DFT results

crystal, symmetry, system, experimental value, theory, result
caesium hexafluorobromate, "R-3, rhombohedral", -, -, DFT (PBEsol), Voigt–Reuss–Hill shear modulus 6.06 GPa; Hill-averaged Young's modulus 15.35 GPa; C11 21.51 GPa; C12 5.24 GPa; C13 4.10 GPa
gray tin (elemental tin), -, -1% (001) biaxial strain, unstrained Sn (Fd-3m): volume = 34.19 Å³/atom (diffraction), GFN1-xTB (tight binding), average volume per atom 34.2 A^3/atom